| Formula | Space group | Case | Theory | Remark | Result | experimental value |
|---|---|---|---|---|---|---|
| YSc3In2N6 | P2/m | - | HSE | - | calculated VBM–CBM gap 1.9 eV | - |
| Ta2Al | Fmmm | - | r²SCAN | - | bulk resistivity at room temperature 19 μΩ cm | Ta2Al (P42/mnm): resistivity 462 μΩ cm |
| SbAlO2S | P4mm | - | HISS | - | m_e* 0.38 m_e | - |
| Au3In | Pmmn | - | PET-MAD-S 1.6 (machine-learned potential) | - | cell volume per atom 19 Å³ per atom | volume 17.98 Å³/atom (diffraction) |
| manganese thiochromite | P-1 | - | PET-OMat-S (machine-learned potential) | doubtful | Voigt–Reuss–Hill shear modulus 35.07 GPa; modulus of elasticity (Hill average) 89.36 GPa; maximum zone-centre vibrational frequency of the computational cell 327.4 cm^-1; Poisson's ratio ν_H in the Hill approximation 0.274; v_L (polycrystal) 5.397 km s⁻¹; transverse elastic wave velocity in the polycrystal 3.010 km s⁻¹ | - |
| Si7C | Pmm2 | - | GGA-PBEsol | without LO-TO splitting | top zone-centre optical mode 699 cm^-1 | - |
| Sc2SeP | R-3m | - | SCAN+rVV10 | - | density of states within about 0.2 eV of the Fermi energy 0.382 states/eV per atom; average band velocity magnitude at E_F 5.692 10⁵ m/s | - |
| Mg3ZnSi2O8 | Cm | [001] axis strained uniaxially by +2% | r²SCAN | - | strain-induced change in total energy 3.281 meV atom⁻¹; tension-positive uniaxial stress 5.936 GPa | - |
| B4PAs2Sb | Pmm2 | - | HSE | - | calculated VBM–CBM gap 1.3 eV | - |
| LaRuCoB2 | I-4m2 | - | HSE | - | cell volume per atom 14 Å³ per atom | - |
| Ta2NbRu6Pt3 | C2/m | under an applied pressure of 8 GPa | GGA-PBEsol | - | calculated VBM–CBM gap 0.0 eV | - |
| Ta3TiC2 | P-3m1 | - | MACE-MPA-0 (machine-learned potential) | - | elastic tensor component C44 73.60 GPa; maximum zone-centre vibrational frequency of the computational cell 621.1 cm^-1; mixing enthalpy with respect to P-3m1 Ti2C and P-3m1 Ta2C -13.19 meV atom⁻¹; Poisson's ratio ν_H in the Hill approximation 0.312; v_L (polycrystal) 5.500 km s⁻¹; transverse elastic wave velocity in the polycrystal 2.874 km s⁻¹ | - |
| ThOHI | R-3m | - | r2SCAN+D3(BJ) | doubtful: two programs disagree under rVV10 | m_e* 1.92 m_e | - |
| Mg2VO3 | Immm | - | r²SCAN | - | net magnetization 0.0 μ_B/atom | - |
| BaSr2Ga3Sn3H3 | R3 | lattice fixed to that of BaSr2In3Sn3H3 | r²SCAN | - | average nearest-neighbor distance ⟨d_NN⟩ 2.249 Å; average distance from the Ga site to the atoms in its nearest-neighbour shell 1.723 Å | - |
| Au3Ag2 | Immm | - | MVS | - | density of states within about 0.2 eV of the Fermi energy 0.243 states/eV per atom | - |
| ordered W0.25Mo0.75 | C2/m | - | HSE03 | - | calculated VBM–CBM gap 0.0 eV | - |
| Pt3Cu2 | R-3m | - | GGA-PBEsol | - | cell volume per atom 14 Å³ per atom | - |
| SrCu2F6 | P-31m | - | r2SCAN+rVV10 | - | formation energy per atom -2.6 eV per atom | - |
| CsZnBiF6 | P312 | - | PET-MAD-S 1.6 (machine-learned potential) | - | bulk modulus K 29 GPa | - |
| NdHI2 | P6_3/mmc | +2.25% shear deformation between [11-20] and [0001] | rVV10 | - | net magnetization 0.8 μ_B/atom | - |
| Nb2TiAu2 | I4/mmm | - | HSE | - | cell volume per atom 17 Å³ per atom | - |
| Ac2AlInTe4 | Pm | - | r²SCAN | - | calculated VBM–CBM gap 1.4 eV | - |
| Heusler MnCo2Si | - | ε_biax = +1% in the (001) plane, all other strains zero | HSE | without LO-TO splitting | top zone-centre optical mode 305 cm^-1 | - |
| Li2AgAuHfS4 | I222 | - | B1WC | - | calculated minimum direct band gap 2.882 eV | - |
| InGa3S4Te2 | P1 | - | PET-OMat-S (machine-learned potential) | - | Voigt–Reuss–Hill shear modulus 16.28 GPa; modulus of elasticity (Hill average) 39.67 GPa; maximum zone-centre vibrational frequency of the computational cell 361.2 cm^-1; mixing enthalpy with respect to Cc Ga2S2Te and Cc In2S2Te -2.067 meV atom⁻¹; Poisson's ratio ν_H in the Hill approximation 0.218; v_L (polycrystal) 3.294 km s⁻¹ | - |
| Ni2CuAl | Fmmm | - | LDA | - | density of states within about 0.4 eV of the Fermi energy 0.385 states/eV per atom | - |
| CdGe2I6 | C2/m | - | r2SCAN+rVV10 | - | Cd-site bond length averaged over the 6 nearest neighbours 2.996 Å | - |
| Ta2WAl9 | Fmmm | - | r²SCAN | - | electron-phonon coupling parameter 0.459; mean free path l_e of conduction electrons at room temperature 7.660 nm | - |
| Lu2ZrN3 | P-3m1 | - | HSE12 | - | cell volume per atom 13 Å³ per atom | - |
| RuPt2Li | P4/mmm | - | r²SCAN | - | cell volume per atom 14 Å³ per atom | - |
| NaAgCdPbO4 | I-4 | - | MACE-MPA-0 (machine-learned potential) | - | formation energy per atom -1.0 eV per atom | - |